Computed values

| Formula | Symmetry | Case | Theory | Remark | Computed maximum gap around the Fermi energy [eV] | measured |
|---|---|---|---|---|---|---|
| SrHfO3 | Pnma | V substituting for Sr, 1 in 8 | LDA+U | doubtful | 1.844 | SrHfO3 (Pnma): band gap = 6.1 eV (film, spectroscopic ellipsometry) |